Simulation summary

According to rVV10, W2TaSe4Te2 in #156 has a cell volume per atom of 24 Å^3/atom.
At the PET-OMat-S (machine-learned potential) level, WTeO6 in #191 shows a cell volume per atom of 15 Å^3/atom.
According to MACE-MPA-0 (machine-learned potential), 4H-GeC (uniaxially strained by -3% along [0001]) has a cell volume per atom of 12 Å^3/atom.
Experiment gives Cd3AsCl3 (Pnma) a volume of 26.93 Å³/atom (diffraction). At the HSE06 level, Cd3AsCl3 in #6 shows a cell volume per atom of 33 Å^3/atom.
As measured, RbPrSe2 (R-3m) has a volume of 32.34 Å³/atom (153 K, diffraction). At the MACE-MPA-0 (machine-learned potential) level, RbPrSe2 in #166 shows a cell volume per atom of 34 Å^3/atom.
According to PET-MAD-S 1.6 (machine-learned potential), Ta4VWMn2 in #123 (biaxially strained by +2% in the (001) plane) has a cell volume per atom of 16 Å^3/atom.
According to HSE12s, EuPtAl2 in R3m has a cell volume per atom of 23 Å^3/atom.
At the PBEsol level, La2FeRhGe4 in #38 (biaxially strained by -0.75% in the (010) plane) shows a cell volume per atom of 19 Å^3/atom.
According to PET-MAD-S 1.6 (machine-learned potential), Au2NiSn in #160 has a cell volume per atom of 19 Å^3/atom.
According to HSE06, Nb6MgPd3 in Amm2 has a cell volume per atom of 17 Å^3/atom.
According to PET-MAD-S 1.6 (machine-learned potential), Mg3Y3ZnSi2 in P-62m has a cell volume per atom of 22 Å^3/atom.
At the HSE06+D3 level, SnGeSSe3 in P21/m (+4.5% biaxial strain in the (100) plane) shows a cell volume per atom of 25 Å^3/atom.
At the rVV10 level, C5H10CdN4O4S2 in #19 (under 2 GPa) shows a cell volume per atom of 10 Å^3/atom.
At the r2SCAN level, Ca3CoO in Pm-3m shows a cell volume per atom of 22 Å^3/atom.
According to r²SCAN+D3(BJ), O in #63 has a cell volume per atom of 12 Å^3/atom.
Measurements on unstrained Y2Si2O7 (P-1) find a volume of 11.89 Å³/atom (diffraction). At the PET-OMAD-S (machine-learned potential) level, α-Y2Si2O7 in #2 (uniaxially strained by +0.5% along [001]) shows a cell volume per atom of 12 Å^3/atom.